We ran r2SCAN on hexagonal LiPt3B (P-62m) and found that its volume per atom is 12.9 Å³/atom. In experiments on it, the volume is 13.63 Å³/atom (diffraction). When tetragonal ThOSe (P4/nmm) is calculated with r2SCAN, the crystal density is 9.42 g/cm^3, the decomposition energy ΔE_d (compound minus competing phases) is -98 meV per atom and the crystal binding energy relative to isolated atoms is 6.99 eV/atom. When it is measured, the density is 9.49 g/cm³ (PbFCl type, X-ray density, X-ray diffraction). We ran r2SCAN on a (110)-oriented surface of cubic CaLuRh2 (Fm-3m) and found that its surface energy per unit area is 1.31 J/m2. When monoclinic LiAgO2 (C2/m) is calculated with r2SCAN+rVV10, the volume per atom is 10.6 Å³/atom. We ran HSE06+D3 on CuAlSe2 (Pmc21) and found that its theoretical E_g (direct) is 2.22 eV, its crystal density is 4.92 g/cm^3 and its decomposition energy ΔE_d (compound minus competing phases) is 13 meV per atom. As measured, CuAlSe2 (I-42d) has a band gap of 2.67 eV (direct). As measured, CuAlSe2 (chalcopyrite, I-42d) has a density of 4.7 g/cm³. We ran PBE on monoclinic K2Zr3Se6 (C2/m) and found that its volume per atom is 27.8 Å³/atom. We ran r2SCAN+rVV10 on Ca3O2(OH)2 (R-3m) and found that its theoretical VBM–CBM gap is 4.84 eV. When rhombohedral Li4NCl (R-3m) is calculated with r2SCAN, the volume per atom is 12.5 Å³/atom. We ran Serenity (CCSD(T)-in-PBE projector embedding) on CH3NH2 bound to a Si homodimer on the (100) face of silicon and found that its intact-molecule binding energy E_b is 1.55 eV, its H-transfer barrier is 0.820 eV, its E_b (dissociated molecule) is 2.83 eV and its energy gain upon dissociation is 1.28 eV. We ran r2SCAN+U, at the ground state's structure on hieratite (K2SiF6) and found that its estimated 5d level depth (E_C − E_5d) of divalent europium is 0.86 eV. When a (001)-oriented surface of monoclinic K3W2Co4As6 (C2/m) (differently terminated) is calculated with r2SCAN, the surface energy per unit area is 0.66 J/m2. When tetragonal Mn4Al5Sn (P4/nmm) is calculated with r2SCAN, the net magnetization is 0.00 Bohr magnetons per atom. When Ca2Al2O5 (Ima2) is calculated with r2SCAN, the volume per atom is 11.3 Å³/atom. We ran VASP (HSE06, coarse mesh) on Ga3InSb4 (ε = −1.2%) and found that its radiative recombination coefficient B is 0.845 10⁻¹⁰ cm³/s, its log₁₀ C_eeh (direct) is -28.20 cm⁶/s, its base-10 logarithm of the direct hole Auger coefficient is -27.17 cm⁶/s and its lower of the Γ–X and Γ–L valley separations is 0.287 eV. When B2 TiZn is calculated with r2SCAN+rVV10, the net magnetization is 0.00 Bohr magnetons per atom. When the (111) surface of LiLa2Ir (Fm-3m) is calculated with PBE (remark: perhaps lowered by a distortion), the surface energy per unit area is 0.51 J/m2. We ran VASP (PBEsol with hybrid band edges) on boron-doped silicon with a dopant concentration of 10^19.1 cm⁻³, grown at 700 °C under a hydrogen partial pressure of 10^−2.5 bar and subsequently annealed at 400 °C and found that its log₁₀ of the valence-band hole concentration in cm⁻³ is 19.10, its log₁₀ of the solute saturation concentration in cm⁻³ is 18.76 and its supersaturation expressed as a chemical potential difference is 0.129 eV. When monoclinic CsBaInTe3 (C2/m) is calculated with LDA, the crystal density is 5.17 g/cm^3. We ran r2SCAN on a (11-20)-oriented surface of MAX-phase Ti2AlN and found that its surface energy per unit area is 2.39 J/m2. When K4PbF6 (R-3c) is calculated with r2SCAN, the E_form is -2.77 eV/atom. We ran r2SCAN on orthorhombic K3VO4 (Pnma) and found that its decomposition energy ΔE_d (compound minus competing phases) is -149 meV per atom. When a (001)-oriented surface of tetragonal AcPdN (P42/mmc) (differently terminated) is calculated with r2SCAN, the surface energy per unit area is 1.56 J/m2. When trigonal NaLa (P-3m1) (face: (0 0 1)) is calculated with r2SCAN, the area fraction of {0001} facets in the Wulff shape is 51 %. When tetragonal CsCoSn4 (I4/mcm) is calculated with PBE, the E_form is -0.10 eV/atom. When a (001)-oriented surface of tetragonal Ba2ScO3I (P4/nmm) is calculated with r2SCAN+rVV10, the semilocal ionization energy is 6.78 eV and the electron affinity E_ea calculated with a semilocal XC functional is 3.22 eV. When (Li, Cd)-codoped CuI (10^15.1 and 10^15 cm⁻³, respectively) grown at 290 °C and an anion share of 0.85 is calculated with HSE (33% exact exchange) defect energies with mass action, the log₁₀ of the valence-band hole concentration in cm⁻³ is 20.35, the log10(compensating charge concentration [cm^-3]) is 12.57, the log₁₀ of the solute saturation concentration in cm⁻³ is 20.58 and the supersaturation expressed as a chemical potential difference is -0.363 eV. We ran HSE06 on cubic BeRh2O4 (Fd-3m) and found that its theoretical VBM–CBM gap is 3.03 eV. We ran r2SCAN+rVV10 on a (20-23)-oriented surface of Zr2TlN MAX phase and found that its surface energy per unit area is 1.77 J/m2. When Sn-doped Al40Ga6B2N48 under −1.5% strain is calculated with VASP (PBEsol, Makov-Payne), the energy depth of the (+/−) defect level is 0.299 eV, the U value of the defect is -0.000303 eV and the vertical (optical) ionisation energy is 1.53 eV. When GaP with 1×10¹³ cm⁻³ Be at +0.6% strain is calculated with VASP (r2SCAN) (remark: the next with an even envelope), the energy gap to the next level is 33.7 meV. When a (101)-oriented surface of orthorhombic Ca3OsC (Pmmm) is calculated with r2SCAN+rVV10 (remark: perhaps lowered by a distortion), the surface energy per unit area is 0.76 J/m2. When a (110)-oriented surface of cubic Ba2PtAu (Fm-3m) is calculated with PBE, the surface energy per unit area is 0.43 J/m2.